First-principles data

G0W0 from r2SCAN, plus r2SCAN's shift by spin-orbit coupling gives Rb5Li6B11O22 (C2) (on the r2SCAN structure) a calculated electronic band gap of 7.75 eV.
r2SCANh predicts that GaSm₄SbS₉ (Aea2, #41) (using the r²SCAN-relaxed structure) (remark: 4f levels left out) has a calculated electronic band gap of 3.15 eV. As measured, GaSm4SbS9 (Aea2) has a band gap of 2.23 eV (orthorhombic).
HSEsol predicts that α-sodium trioxovanadate(V) has a calculated electronic band gap of 5.03 eV. Measurements on it find a band gap of 3.1 eV (powder, 295 K, diffuse reflectance).
G0W0 from PBE gives zinc blende boron phosphide (F-43m, #216) (using the r²SCAN-relaxed structure) a calculated electronic band gap of 2.03 eV. Experimentally, BP (F-43m) has a band gap of 2.2 eV (powder, optical spectroscopy).
B3LYP gives RbSb (P2₁2₁2₁, #19) (using the r2SCAN-rVV10 relaxed structure) a calculated electronic band gap of 1.53 eV. Experiment gives it a band gap of 0.88 eV.
r2SCAN0 predicts that wakefieldite-(Nd) (neodymium vanadate) (remark: 4f levels left out) has a calculated electronic band gap of 5.71 eV. When it is measured, the optical gap is 3.72 eV (zircon, single crystal, 298 K, direct, optical absorption).
HSE06 with spin-orbit coupling predicts that Zn2Mo3O8 (P63mc) (on the r2SCAN+U structure) has a calculated electronic band gap of 2.91 eV. In experiments on it, the band gap is 1.75 eV (polar hexagonal A2Mo3O8 (kamiokite type), single crystal, optical transmittance).
G0W0 from r2SCAN gives ZrBa₂S₄ (I4/mmm, #139) (using the r2SCAN-rVV10 relaxed structure) a calculated electronic band gap of 1.83 eV.
mBJ predicts that NaCl (table salt) (using the r²SCAN-relaxed structure) has a calculated electronic band gap of 8.32 eV. In experiments on it, the band gap is 8.6 eV (298 K).
r2SCAN0 gives Rb2In2(Te4O10)(TeO3)2 (P-1) (on the r2SCAN structure) a calculated electronic band gap of 5.31 eV.
r2SCANh gives Pb₄V₂O₂₁Se₆ (Fdd2, #43) a calculated electronic band gap of 3.37 eV.
HLE17 gives carlinite (thallous sulfide) (using the r2SCAN-rVV10 relaxed structure) a calculated electronic band gap of 1.48 eV. In the lab, it shows a band gap of 1.12 eV (anti-CdI2-type superstructure, optical absorption).
r2SCANh gives InI (Cmcm) a calculated electronic band gap of 1.94 eV.
DD-RSH-CAM with spin-orbit coupling gives wurtzite-stannite Cu2CdGeS4 (Pmn21) (on the r2SCAN structure) a calculated electronic band gap of 2.23 eV. Experiment gives it a band gap of 2.04 eV (powder, external quantum efficiency edge).
PBE0 gives Pb₂O₃ (lead sesquioxide) (P2₁/c, #14) (using the r²SCAN-relaxed structure) a calculated electronic band gap of 2.68 eV.
r2SCAN+DMFT at 600 K, paramagnetic gives PbVO₅SeF (Pbca, #61) (using the r²SCAN-relaxed structure) a calculated electronic band gap of 3.20 eV. Experimentally, PbVO5SeF (orthorhombic) has a band gap of 2.69 eV.